crystal & space group & case & measured & theory & remark & result \\
\hline
Zr$_3$O & P6$_3$22, No. 182 & - & - & DFT-PBEsol & - & D(E) averaged from about 0.2 eV below to about 0.2 eV above E$_F$ 0.717 states/eV per atom; shear modulus (VRH average) 63.64 GPa; Hill-averaged Young's modulus 166.3 GPa; elastic stiffness constant C$_{11}$ 213.8 GPa; elastic stiffness constant C$_{12}$ 116.8 GPa; elastic stiffness constant C$_{13}$ 96.97 GPa \\
SbPS$_2$Se$_2$ & P1, No. 1 & - & - & DFT-PBEsol & - & density ρ 4.074 g cm⁻³; nearest-neighbor distance averaged over all atoms 2.187 Å; cell length a 5.706 Å; lattice constant b 5.832 Å; c-axis length 5.887 Å; average nearest-neighbor distance at the 4-coordinate Sb site 2.694 Å \\
SrAg2SiTe3Se & P1 & - & - & DFT-HSE06 & - & formation energy from the elements -0.66 eV/atom \\
Hg$_3$La$_3$Sb$_4$ & I-43d, No. 220 & - & - & WC & - & D(E) averaged from about 0.4 eV below to about 0.4 eV above E$_F$ 0.546 states/eV per atom \\
CuSc$_2$O$_4$ & I4/mmm, No. 139 & - & - & MACE-MPA-0 (machine-learned potential) & - & minimum optical phonon frequency ω$_{min}$ at the Γ point (imaginary modes negative) -134.5 cm-1 \\
BaCaY$_4$O$_8$ & F$\bar{4}$3m & - & - & DFT-HSE06 & - & computed smallest direct gap 5.631 eV; shear modulus (VRH average) 42.24 GPa; Hill-averaged Young's modulus 112.9 GPa; elastic stiffness constant C$_{11}$ 154.2 GPa; elastic stiffness constant C$_{12}$ 95.86 GPa; elastic stiffness constant C$_{44}$ 54.11 GPa \\
Au3AgIn2 & P3m1 & - & - & PET-OMat-S (machine-learned potential) & - & formation energy from the elements -0.05 eV/atom \\
Ga$_4$B$_2$P$_5$Sb & P3m1, No. 156 & - & - & PET-OMat-S (machine-learned potential) & without LO-TO splitting & highest-frequency Γ mode without LO–TO splitting 742 cm-1 \\
PdSe$_2$ & Pnnm, No. 58 & - & PdSe2 (Pbca): volume 21.20 Å³/atom (diffraction) & r2SCAN+D3(BJ) & - & atomic volume 20.4 A^3/atom \\
Al2Ir & I41/amd & - & - & DFT (LDA) & - & D(E) averaged from about 0.2 eV below to about 0.2 eV above E$_F$ 0.406 states/eV per atom \\
Pb$_4$STe$_3$ & R-3m, No. 166 & - & - & DFT-HSE06 & - & computed smallest direct gap 0.829 eV \\
monoclinic InSe & C2/m, No. 12 & - & InSe (hexagonal): band gap 1.32 eV (30 K) & HSE06+D3(BJ) & - & computed bandgap energy 1.67 eV \\
corundum-type Ta$_2$Mg$_4$O$_9$ & - & - & volume 10.82 Å³/atom (diffraction) & DFT-PBEsol & - & atomic volume 10.8 A^3/atom \\
Cd$_2$BeSSe$_2$ & Imm2, No. 44 & - & - & DFT-PBEsol & - & density ρ 5.129 g cm⁻³; nearest-neighbor distance averaged over all atoms 2.404 Å; cell length a 3.911 Å; lattice constant b 3.972 Å; c-axis length 17.67 Å; average nearest-neighbor distance at the 4-coordinate Cd site 2.582 Å \\
WAl$_2$O$_6$ & P-31m, No. 162 & - & - & DFT-PBEsol & - & formation energy from the elements -2.70 eV/atom \\
C$_{32}$H$_{34}$N$_2$O$_2$S$_2$ & P-1, No. 2 & 4.5 GPa & - & mTASK & doubtful & electron effective mass m* 1.80 m_0 \\
RuRbF$_6$ & R-3m, No. 166 & - & - & DFT-PBEsol & - & formation energy from the elements -2.15 eV/atom \\
MnCs$_2$F$_4$ & I4/mmm, No. 139 & - & - & vdW-DF & - & largest atomic spin magnetic moment 4.654 Bohr magnetons \\
ZnAg$_2$SiTe$_4$ & I-4, No. 82 & - & - & DFT-r2SCAN & - & atomic volume 29.7 A^3/atom \\
C$_2$H$_8$IN & C2/m, No. 12 & - & - & N12 & - & computed smallest direct gap 4.505 eV \\
ZnMg$_2$BN$_3$ & P6$_3$/mmc, No. 194 & ε$_{biax}$ = -1.5% in the (0001) plane & - & DFT (LDA) & - & directionally averaged hole effective mass (harmonic mean) 0.477 m_0 \\
Ag$_6$LaSi$_2$ & P4/mmm, No. 123 & - & - & DFT-HSE06 & - & computed bandgap energy 0.00 eV \\
Al$_3$GaP$_4$ & Pmm2, No. 25 & ε$_{biax}$ = +0.75% in the (100) plane & - & GAM & - & E$_{strain}$ 1.145 meV/atom; mean in-plane stress σ$_∥$ (positive = tensile) 1.339 GPa \\
CrZrAs & Pnma, No. 62 & - & - & DFT-HSE06 & - & computed bandgap energy 0.00 eV \\